Computed values

NiAl2 in P-3m1, (0001) plane strained biaxially by +0.5% by PBEsol → softest optical mode frequency at q = 0 (negative if unstable) 170.6 cm^-1
LiBiCl6 in R-3, +2% [0001] uniaxial strain, lateral dimensions fixed by PBEsol → softest optical mode frequency at q = 0 (negative if unstable) 66.56 cm^-1
AlPS4 in I222, +2.4% biaxial (001) strain at constant perpendicular cell length by LDA → softest optical mode frequency at q = 0 (negative if unstable) 64.11 cm^-1
Hg2SSe in P3m1, +2.4% biaxial (0001) strain at constant perpendicular cell length by PBEsol → softest optical mode frequency at q = 0 (negative if unstable) 24.91 cm^-1
wurtzite SiC, starting prototype: wurtzite by PBE → softest optical mode frequency at q = 0 (negative if unstable) 257.2 cm^-1, ε∞ (isotropic average) 7.078, long-wavelength refractive index n∞ averaged over polarisation directions 2.660, ne − no 0.069; vs measured: electronic permittivity 6.84 (along c, long-wavelength limit of Cauchy fit to measured indices), refractive index 2.6686 (2H, at 500 nm); SiC (6-layer polytype, P63mc): size of the birefringence 0.043 (at 589 nm, Thibault's sodium-light value)
InScN2 in P3m1 by MACE-MPA-0 (machine-learned potential) → softest optical mode frequency at q = 0 (negative if unstable) 63.94 cm^-1
Au3Si in Fm-3m by PET-OMat-S (machine-learned potential) → softest optical mode frequency at q = 0 (negative if unstable) -53.86 cm^-1
TiTa in Cmmm, +2.4% uniaxial strain along [100], other dimensions held by EAM (force field) → softest optical mode frequency at q = 0 (negative if unstable) 78.36 cm^-1
Ba2PSbO6 in Fm-3m by PBE+D3 → softest optical mode frequency at q = 0 (negative if unstable) -131.2 cm^-1
HfZr2SiO8 in C2/m, under uniaxial strain of -1% in the [100] direction by PBEsol → softest optical mode frequency at q = 0 (negative if unstable) 28.43 cm^-1, ε∞ (isotropic average) 4.842, long-wavelength refractive index n∞ averaged over polarisation directions 2.200
CdCl2-type NiCl2 in R-3m by PET-OMat-S+D3(BJ) (machine-learned potential) → softest optical mode frequency at q = 0 (negative if unstable) 169.3 cm^-1
In2NAs in P-4m2 by PBE → softest optical mode frequency at q = 0 (negative if unstable) 67.93 cm^-1